First-principles data

Within PBE+D3(BJ), hexagonal NbS2 (niobium disulfide) (space group P63mc) is found to have a lattice parameter a of 3.315 Å, a c-axis length of 11.69 Å, a density of 4.689 g/cm^3, an average nearest-neighbor distance of 2.466 Å and a mean interlayer spacing ⟨d⟩ of 5.845 Å. In experiments on NbS2 (R3m), the density is 4.54 g/cm³. A neutral missing O atom (next to 2 Pd) in orthorhombic Ba2PdO3 (space group Immm) (30-site supercell, all Δμ = 0 relative to the elemental phases) was studied in PBE, where its defect formation enthalpy ΔHf equals 2.7 eV. Within r2SCAN+D3(BJ), monoclinic AlCl3 (aluminum chloride) (space group C2/m) is found to have a mean interlayer spacing ⟨d⟩ of 5.835 Å. Zr2SiGe3 (space group Cm) was studied in MACE-MPA-0 (machine-learned potential), where its energy relative to the composition-weighted average of ZrGe2 and ZrSi2 in their Cmcm forms equals 12.52 meV per atom. Within PBE0@PBE, the (11-20) facet of trigonal CdZrCSe (space group P3m1) (4.0 Å thick film) is found to have a conduction band minimum below the vacuum level of 2.1 eV. Within r²SCAN, the (10-10) facet of rhombohedral NiAl (nickel monoaluminide) (space group R-3m) (5.5 Å thick film) (remark: doubtful: it includes the strain energy of another functional's geometry) is found to have a surface energy σ of 1.8 J m⁻². Cl substituting for Se in a sheet of GePtS2Se2 (1 in 12) was studied in PBE, where its calculated largest energy gap near the Fermi level equals 0.957 eV and its calculated HOMO-LUMO energy gap ΔEHL equals 0.000 eV. GaAl2As3 (space group P3m1) was studied in GLLB-SC, where its calculated Eg equals 1.9 eV. monoclinic Mg3CdH2F6 (space group C2/m) was studied in PBEsol (remark: doubtful), where its orientationally averaged effective hole mass (harmonic average) equals 1.918 m0. An Au-for-Cu substitution in L10 NiCu (space group P4/mmm) (1 out of 16) was studied in PBE (remark: doubtful), where its DOS near EF (about ±0.4 eV) equals 1.101 states/eV per atom. Within PET-MAD-S 1.6+D3(BJ) (machine-learned potential), a 2D form of monoclinic WTeS (space group C2/m) (number of layers: 1) is found to have an energy of cleavage of 0.4 J m⁻². A Ga-for-Al substitution (next to 5 Al and 7 Cu) in monoclinic Cu3Al4 (space group C2/m) (1 out of 20) was studied in PBE, where its DOS near EF (about ±0.4 eV) equals 0.340 states/eV per atom. A neutral missing Mg atom in C15 MgZn2 (magnesium-rich, 24 atoms/cell) was studied in r²SCAN (remark: doubtful: it includes the strain energy of another functional's geometry), where its defect formation enthalpy ΔHf equals 1.0 eV. Hf3Zr4ON6 (space group P-1) (close pair) was studied in PBE, where its DOS near EF (about ±0.4 eV) equals 0.346 states/eV per atom and its pair binding energy (negative = bound) equals 0.170 eV. The (11-20) facet of rhombohedral ordered NaCl0.5Br0.5 (space group R-3m) (8.0 Å thick film) was studied in PBE+D4 (remark: doubtful: it includes the strain energy of another functional's geometry), where its surface energy σ equals 0.4 J m⁻². An I-for-Se substitution in trigonal WSSe (space group P-3m1) (1 out of 8) was studied in PBE+D3(BJ), where its substitutional energy equals 1.9 eV. Sb3AsO6 (space group P21) was studied in PBEsol+D3(BJ), where its electron effective mass equals 1.14 m0. Within PBE, monoclinic InGa2Al2AsP4 (space group Cm) is found to have an electron effective mass of 0.11 m0. Within PBEsol, monoclinic Na2LiSc3N3Cl3 (space group Cm) is found to have a bulk modulus B of 65 GPa. Within PBE+D3(BJ), a 2D form of monoclinic BiSbTe3 (space group P2/m) (2-layer stack) is found to have an energy of cleavage of 0.4 J m⁻². A neutral missing N atom (next to 4 Al) in orthorhombic GaAl2N3 (space group Cmc21) (supercell of 24 atoms) was studied in PBE, where its calculated largest energy gap near the Fermi level equals 2.259 eV and its calculated HOMO-LUMO energy gap ΔEHL equals 0.000 eV. Experimentally, GaAl2N3 (alloy, P63mc) has a band gap of 4.87 eV (film, optical transmittance and reflectance). The (11-20) facet of trigonal ordered ZnSe0.5Te0.5 (space group P3m1) (8.2 Å thick film) was studied in HSE06@PBE, where its calculated minimum direct band gap equals 2.891 eV. In the lab, bulk ZnSe0.5Te0.5 (alloy, F-43m) shows a band gap of 2.12 eV. Within PBEsol, a sheet of Bi4Sb2Se9 is found to have a conduction band minimum below the vacuum level of 5.0 eV. rhombohedral Au4Cu (space group R-3m) was studied in PBE, where its lattice parameter a equals 2.917 Å, its c-axis length equals 34.49 Å, its density equals 16.69 g/cm^3, its average nearest-neighbor distance equals 2.776 Å and its closest atom–atom distance equals 2.682 Å. KYF4 (space group R-3m) was studied in SevenNet-l3i5 (machine-learned potential), where its cell volume per atom equals 17 Å^3/atom. Measurements on KYF4 (P32) find a volume of 15.83 Å³/atom (293 K, diffraction). The (10-11) surface of rhombohedral Al4C3 (space group R-3m) (14.4 Å film) was studied in PBE, where its calculated Eg equals 1.4 eV. When bulk Al4C3 (R-3m) is measured, the band gap is 2.3 eV (single crystal, optical absorption). Within PBE+D3(BJ), hexagonal ordered Ta0.5Nb0.5S2 (space group P63/mmc) is found to have a DOS near EF (about ±0.4 eV) of 0.542 states/eV per atom. Within SevenNet-0 (machine-learned potential), an O-for-P substitution in orthorhombic Al2NP (space group C222) (+0.8% biaxial strain in the (110) plane (indexed on the ordered cell), 1 in 8) is found to have a substitutional energy of -3.1 eV. Within r²SCAN, orthorhombic Sc3GaInN5 (space group Fmm2) is found to have a density of 5.670 g/cm^3, an average nearest-neighbor distance of 2.175 Å and an avg. distance from In to its 6 NNs of 2.294 Å. PbSnSe2 (space group Pmm2) was studied in LDA, where its highest Γ-point phonon frequency of the simulation cell equals 142.0 cm⁻¹. The (100) facet of orthorhombic Co3B (tricobalt boride) (space group Pnma) (7.6 Å thick film) was studied in LDA (remark: doubtful: it includes the strain energy of another functional's geometry), where its surface energy σ equals 3.6 J m⁻². Within PBE, a neutral O vacancy (next to 2 Hf and 1 Sn) in HfSnO4 (space group Pmn21) (24-atom cell) is found to have a calculated largest energy gap near the Fermi level of 1.494 eV and a calculated HOMO-LUMO energy gap ΔEHL of 1.494 eV.